DFT results

Au5CuSn6 (R-3, #148)
functional: r2SCAN
electronic density of states near the Fermi level (within about 0.4 eV): 0.328 states/eV per atom

3R-molybdenum disulphide (R3m, #160)
functional: r2SCAN
hole conductivity effective mass (directional harmonic mean): 0.653 m_0
experiment: MoS2 (2H, P63/mmc): hole mass 0.8 m_e (in the basal plane, 20 K, ARPES)

RuNiAl6(11-20) surface (P-6m2, #187), 10.4 Å thick layer
functional: PBE
remark: doubtful: it includes the strain energy of another functional's geometry
surface energy per unit area: 1.13 J/m2

lonsdaleite germanium(10-10) surface, film thickness: 3.5 Å, termination: H
functional: PBEsol
E_surf with the bulk solid and H2 molecules as reference states: 0.295 J/m2

FeCoNi(11-20) surface (P3m1, #156), 10.0 Å thick layer
functional: PBE
magnetization M: 1.68 μB per atom

WSiC2 (P63mc), (11-20) surface, 7.7 Å film
functional: PBE
work function φ: 4.63 eV

ZrSeTe (P3m1, #156), two-dimensional (2D) nanosheet, layer count 2
functional: PBE+D3(BJ)
cleavage energy: 0.52 J/m2

SnPb3Se2Te2 (C2/m), (100) surface, 14.4 Å film
functional: PBE
remark: doubtful: it includes the strain energy of another functional's geometry
surface energy per unit area: 0.25 J/m2

ordered Mg0.75Zn0.25O(11-20) surface (R-3m, #166), 7.5 Å thick layer
functional: HSEsol
calculated bandgap energy: 2.81 eV

ordered RbCl0.5I0.5(110) surface (P4/mmm, #123), 5.8 Å thick layer
functional: r2SCAN
mean nearest-neighbour (NN) spacing: 3.391 Å
separation of the film's two opposite outermost atomic planes: 3.421 Å
shortest interatomic distance: 3.275 Å

beta-molybdenum disilicide(0001) surface (P6222, #180), 11.0 Å thick layer
functional: PW91
calculated bandgap energy: 0.00 eV

ordered Sn0.5Ge0.5O2(010) surface (Cmmm, #65), 16.4 Å thick layer
functional: SevenNet-l3i5 (machine-learned potential)
surface energy per unit area: 0.96 J/m2

HgZn3Te4 (Cm)
functional: PET-MAD-S 1.6 (machine-learned potential)
ΔE_f: -0.48 eV atom⁻¹

Ga3Al3As2P4 (Cm, #8)
functional: GFN1-xTB (tight binding)
speed of sound (longitudinal, polycrystalline): 5.547 km/s
transverse wave speed c_T in a polycrystalline solid: 3.120 km/s
Debye temperature from elastic constants: 368.4 K

Ta2Nb2SeS3Te4, two-dimensional (2D) nanosheet
functional: PBE+rVV10L
remark: doubtful: it includes the strain energy of another functional's geometry
ΔE_f: -0.66 eV atom⁻¹

cinnabar (mercury sulfide), (10-10) face, 8.3 Å thick layer
functional: PET-OMAD-S+D3(BJ) (machine-learned potential)
surface energy per unit area: 0.97 J/m2

CdSnTe3(11-20) surface (R3m, #160), 8.8 Å thick layer
functional: PBE
surface energy per unit area: -0.01 J/m2

delafossite copper indium oxide(11-20) surface, 8.4 Å thick layer
functional: LDA+U
remark: doubtful: it includes the strain energy of another functional's geometry
surface energy per unit area: 1.21 J/m2

cadmium metastannate, (0001)-oriented slab, approximately 15 Å thick, indexed in the unit cell of the ordered structure
functional: HSE06@PBE
calculated min. direct gap: 3.115 eV

CuAl3 (Pm-3m)
functional: PBE
lattice parameter along the a axis: 3.925 Å
density: 3.969 g cm⁻³
mean nearest-neighbour (NN) spacing: 2.775 Å
shortest interatomic distance: 2.775 Å

WC-type TaC (P-6m2), (11-20) surface, 7.6 Å film
functional: PBE
surface energy per unit area: 2.46 J/m2
experiment: TaC (phase not stated): mean surface energy 1.29 J/m² (1373 K)

Mn3Sn(0001) surface (P63/mmc, #194), 6.4 Å thick layer
functional: PBE
magnetization M: 1.63 μB per atom

MgZn2O3 (Cm, #8)
functional: LDA
ΔE_f: -2.15 eV atom⁻¹

CdSc2O4 (Fd-3m, #227), neutral Sc vacancy, 28-atom simulation cell
functional: PBEsol
largest local spin magnetic moment μ_spin: 0.419 Bohr magnetons

Sb2Te3 (R-3m), sheet, 3 layers
functional: HSE06
calculated bandgap energy: 0.43 eV
experiment: bulk Sb2Te3 (rhombohedral, R-3m): band gap 0.3 eV

Sc2InY3Al6N12 (P31m)
functional: PBE
conduction-band effective mass: 0.28 m_0

TiVC2 (R-3m), (10-10) surface, 3.5 Å film
functional: PBE
mean nearest-neighbour (NN) spacing: 1.983 Å
separation of the film's two opposite outermost atomic planes: 2.259 Å
shortest interatomic distance: 1.935 Å

ordered W0.5Mo0.5Si2 (C2/m, #12)
functional: PBEsol
mean atomic volume: 13.4 Å^3/atom

PbCdTe2(11-20) surface (R-3m, #166), 8.8 Å thick layer
functional: PBEsol
mean nearest-neighbour (NN) spacing: 2.863 Å
separation of the film's two opposite outermost atomic planes: 7.417 Å
shortest interatomic distance: 2.793 Å

Rb2KAsClF5 (I4mm, #107)
functional: PBEsol
ΔE_f: -2.37 eV atom⁻¹

PtSSe (C2/m, #12), two-dimensional (2D) nanosheet, layer count 2
functional: optB86b-vdW
ionisation energy: 5.43 eV

sudovikovite (platinum diselenide), two-dimensional (2D) nanosheet, layer count 2
functional: rVV10
ionisation energy: 5.16 eV